Calculated properties

Ba2InSbSe5 [P21, No. 4], point defect Br_Se (next to 1 In and 2 Sb), on 1 of 20 sublattice sites by DFT (r2SCAN) (remark: doubtful: the cells may differ in a second way, such as a distortion that only some of them made, so their differences needn't come from the stated change) => theoretical widest gap near the Fermi level 1.014 eV, theoretical gap between filled and empty levels 0.000 eV; vs lab value: undoped Ba2InSbSe5 (orthorhombic): band gap = 1.92 eV
InGaSSe, point defect Mg_Ga in a sheet, on 1 of 9 sublattice sites by hybrid DFT (HSE06) => theoretical widest gap near the Fermi level 1.277 eV, theoretical gap between filled and empty levels 1.277 eV, net spin moment of the cell 1 μB, largest spin moment on one atom 0.171 μB
InAl3P4 [Pm, No. 6] by DD-r²SCANH => theoretical widest gap near the Fermi level 2.498 eV, theoretical gap between filled and empty levels 2.498 eV
K2Cu3Se4O12 [P-1] by B3PW91 (remark: doubtful) => theoretical widest gap near the Fermi level 3.205 eV
Mg5ZnO6 [P4/mmm], Ag substituting for Zn, 1 in 4 by hybrid DFT (HSE06) => theoretical widest gap near the Fermi level 2.825 eV, theoretical gap between filled and empty levels 0.000 eV
NaScIn2Cl6 [R3, No. 146] by WC => theoretical widest gap near the Fermi level 3.005 eV, theoretical gap between filled and empty levels 3.005 eV
MgZn3S4 [Pmm2, No. 25], point defect Se_S (next to 2 Mg and 2 Zn), on 1 of 16 sublattice sites by hybrid DFT (HSE06) => theoretical widest gap near the Fermi level 3.460 eV, theoretical gap between filled and empty levels 3.460 eV; vs lab value: Zn0.75Mg0.25S (alloy, P63mc): band gap = 3.95 eV (film, 300 K, optical transmission)
B7P2As3Sb2 [R3m], N substituting for P (site 1 of 2), 1 in 6 by DFT (r2SCAN) => theoretical widest gap near the Fermi level 0.264 eV, theoretical gap between filled and empty levels 0.264 eV
Cd2Zn3Se5 [Cm, No. 8], point defect Cu_Zn (site 1 of 2), on 1 of 9 sublattice sites by OFR2 => theoretical widest gap near the Fermi level 0.861 eV, theoretical gap between filled and empty levels 0.000 eV
InAl4Te7 [Pmn21, No. 31], point defect Ga_In, on 1 of 4 sublattice sites by DFT (r2SCAN) => theoretical widest gap near the Fermi level 1.559 eV, theoretical gap between filled and empty levels 0.000 eV
In2Ga2PAs3 [Fmm2, No. 42], point defect V_In×, 32-atom simulation cell by DFT (r2SCAN) => theoretical widest gap near the Fermi level 0.533 eV, theoretical gap between filled and empty levels 0.000 eV
HfW2O8 [P-3m1], Ta substituting for W, 1 in 6 by DFT (PBEsol) => theoretical widest gap near the Fermi level 3.658 eV, theoretical gap between filled and empty levels 0.000 eV
Ge2As2Te5 [P-3m1, No. 164], point defect Sb_Ge, Sb doping level: 12.5% by hybrid DFT (HSE06) => theoretical widest gap near the Fermi level 0.467 eV, theoretical gap between filled and empty levels 0.000 eV
Cd2MnSbO6 [C2/m, No. 12] by r²SCAN+rVV10 (remark: not the ground state) => theoretical widest gap near the Fermi level 0.863 eV, theoretical gap between filled and empty levels 0.863 eV
LiF by mBJ => theoretical widest gap near the Fermi level 12.47 eV, theoretical gap between filled and empty levels 12.47 eV; vs lab value: optical gap = 12.61 eV (at an unstated temperature)
La2PbCl2 [P-3m1, No. 164], point defect Cl_Pb×, 30-atom simulation cell by HSE06+D3(BJ) (remark: doubtful: the moment doesn't fit the electron count, so bands are partly filled on this k-mesh) => theoretical widest gap near the Fermi level 0.486 eV, theoretical gap between filled and empty levels 0.000 eV, net spin moment of the cell 0.501 μB, largest spin moment on one atom 0.040 μB
AgC4N3 [Ima2, No. 46] by DD-RSH-CAM => theoretical widest gap near the Fermi level 6.258 eV, theoretical gap between filled and empty levels 6.258 eV
CaPb2O2Cl2, sheet by HISS => theoretical widest gap near the Fermi level 4.605 eV, theoretical gap between filled and empty levels 4.605 eV
Ga5Al3N8 [Pm, No. 6] by SCAN0 => theoretical widest gap near the Fermi level 4.859 eV, theoretical gap between filled and empty levels 4.859 eV
TlAu3O6 [C2/m, No. 12], point defect Mn_Au (site 2 of 2), on 1 of 9 sublattice sites by rVV10 => theoretical widest gap near the Fermi level 0.383 eV, theoretical gap between filled and empty levels 0.383 eV
Cd8Se3Te5 [Cm, No. 8] by DFT (r2SCAN) => theoretical widest gap near the Fermi level 0.992 eV, theoretical gap between filled and empty levels 0.992 eV
CdI3 [C2, No. 5], point defect Ar_i×, 32-atom simulation cell by DD-r²SCANH => theoretical widest gap near the Fermi level 3.522 eV, theoretical gap between filled and empty levels 3.522 eV
β-HgS [F-43m, No. 216] by hybrid DFT (HSE06) => theoretical widest gap near the Fermi level 0.370 eV, theoretical gap between filled and empty levels 0.370 eV; vs lab value: HgS (F-43m): optical gap = 0.54 eV (film, absorption edge from transmission and reflection)
CaP2N4 [Cc, No. 9], point defect Sb_P (site 2 of 2), on 1 of 8 sublattice sites by DD-RSH-CAM => theoretical widest gap near the Fermi level 4.860 eV, theoretical gap between filled and empty levels 4.860 eV